Calculated properties

compound	symmetry	case	theory	remark	result	observed
TiAl	Pnma	-	DFT (PBE)	-	density of states within about 0.4 eV of the Fermi level 0.719 states/eV per atom	-
spinel MgGa2O4	Fd-3m	-	DFT (PBE)	-	mean electron mass 0.28 electron masses	-
fluorite-type SiO2	Fm-3m	-	DFT (PBE)	doubtful: it includes the strain energy of another functional's geometry	energy relative to the C2221 structure 1221 meV/atom	-
Co5Cu	P-3m1	-	DFT (PBE)	-	lattice constant a 2.493 Å; lattice constant c 12.32 Å; density 8.966 g/cm³; mean distance to the nearest neighbour 2.468 Å; shortest distance from Cu to its first shell of neighbours 2.493 Å; longest distance from Cu to its first shell of neighbours 2.575 Å	-
Ca2N	R-3m	-	PET-OMAD-S (machine-learned potential)	-	energy of formation -0.8 eV per atom	-
CdGeBi2	I-42d	-	r2SCAN meta-GGA	doubtful	density of states within about 0.2 eV of the Fermi level 0.077 states/eV per atom	-
LiZnAs	F-43m	in the LiZnP lattice	B3PW91	-	calculated smallest direct gap 2.219 eV	unstrained LiZnAs (F-43m): band gap 1.51 eV (300 K, optical absorption edge)
Ba2BiTaO6	P4/mmm	-	r2SCAN meta-GGA	-	volume 16 Å³ per atom	-
Sc2O2S	I4/mmm	-	rSCAN	-	mean electron mass 5.14 electron masses	-
Pb2ZrHfO6	P4mm	-	revTPSS	doubtful: it includes the strain energy of another functional's geometry	energy of formation -2.6 eV per atom	-
BaHfZn2	P4/mmm	+2% [110] uniaxial strain	SevenNet-l3i5 (machine-learned potential)	doubtful: it relaxed to a cell whose proportions differ from the given one's by over 8%	volume 25 Å³ per atom	-
ScGaO3	R3c	-2% [0001] uniaxial strain	DFT (PBEsol)	doubtful	hole mass (harmonic mean over directions) 1.944 m_e	-